Simulation summary

## rock-salt RbF (Fm-3m)
PBE0 results
heat of formation: -2.75 eV per atom
observed: formation enthalpy -549 kJ/mol (298 K)

## rock-salt EuTe (Fm-3m)
AM05 results
heat of formation: -1.66 eV per atom
observed: formation enthalpy -389.9 kJ/mol

## HfAu3 (Pmmn)
MACE-MPA-0 (a learned potential that was trained on PBE), at its own relaxed structure and not DFT's results
heat of formation: -0.48 eV per atom

## Mn3Al2Si3O12 (Ia-3d)
r²SCAN0 results
heat of formation: -2.95 eV per atom
observed: formation enthalpy -5693.6 kJ/mol (spessartine, 298 K)

## Hg3Se2Br2 (C2/m)
revPBE results
remark: it relaxed far from the starting structure
heat of formation: -0.29 eV per atom

## Pb2V2O5(SeO3)2 (P-1)
r2SCAN meta-GGA results
heat of formation: -1.70 eV per atom

## Ti2GaN MAX phase
DFT (PBE) results
heat of formation: -1.21 eV per atom

## Cr2(SO4)3 (R-3)
DFT (PBE) results
heat of formation: -1.48 eV per atom
observed: formation enthalpy -2931 kJ/mol (298 K)

## sodalite-type Ca4Al6WO16 (I-43m)
DFT (PBE) results
heat of formation: -2.93 eV per atom

## ErPdSb (F-43m)
LAK results
heat of formation: -1.10 eV per atom

## Cs2CuCl4 (Pnma)
DFT (PBEsol) results
heat of formation: -1.43 eV per atom

## Cd2Re2O7 (Fd-3m)
r2SCAN meta-GGA results
heat of formation: -1.55 eV per atom

## tetragonal V5Si3
r2SCAN meta-GGA results
heat of formation: -0.61 eV per atom
observed: formation enthalpy -393 kJ/mol (298 K)

## CuAlTe2 (I-42d)
revPBE+D3 results
heat of formation: -0.17 eV per atom

## L12 YPt3 (Pm-3m)
revTPSS results
heat of formation: -0.95 eV per atom
observed: formation enthalpy -348 kJ/mol (give or take 0.021, by direct synthesis calorimetry)

## FeB-type YNi (Pnma)
HSE06+D3 results
heat of formation: -0.43 eV per atom

## NdVO4 (I41/amd)
r²SCANh results
heat of formation: -3.28 eV per atom

## Ag2Mo2O7 (P-1)
PBE+D3 results
heat of formation: -1.42 eV per atom

## NaCl-type NaH
vdW-DF2 results
heat of formation: -0.36 eV per atom
observed: formation enthalpy -56.3 kJ/mol (rock-salt, 298 K)

## half-Heusler TiPtSn (F-43m)
r²SCAN+D3 results
heat of formation: -0.93 eV per atom

## klockmannite CuSe (P63/mmc)
r²SCAN+rVV10 results
heat of formation: -0.17 eV per atom
observed: formation enthalpy -39.6 kJ/mol, or -0.205 eV per atom (at 298 K, by calorimetry)

## rutile-type MnF2
B3LYP results
heat of formation: -3.05 eV per atom
observed: formation enthalpy -803 kJ/mol (298 K)

## Lu5Sn3 (P63/mcm)
BEEF-vdW, with its ensemble's spread results
heat of formation: -0.60 eV per atom

## LiBH4 (Pnma)
PBE0 results
heat of formation: -0.36 eV per atom
observed: formation enthalpy -184.7 kJ/mol (298 K)